DFT results

formula  space group  system  method  result  measured
NiVSrAs$_{2}$  I$\bar{4}$m2  -  DFT (PBEsol)  unit cell dimension a 3.933 Å; lattice parameter c 12.22 Å; ρ$_{calc}$ 6.099 g cm⁻³; average nearest-neighbor distance ⟨d$_{NN}$⟩ 2.564 Å  -
wolframite-type zinc molybdenum oxide  -  +1.5% uniaxial deformation along [001]  HSE06 hybrid DFT  unit cell dimension a 4.676 Å; unit cell dimension b 5.741 Å; lattice parameter c 4.927 Å; ρ$_{calc}$ 5.658 g cm⁻³; average nearest-neighbor distance ⟨d$_{NN}$⟩ 1.839 Å; shortest O–neighbor distance in the first coordination shell 1.756 Å  ZnMoO4 (P2/c): a = 4.699, b = 5.749, c = 4.904 Å (powder X-ray diffraction, on the paper's own axes); unstrained ZnMoO4 (P-1): density = 4.34 g/cm³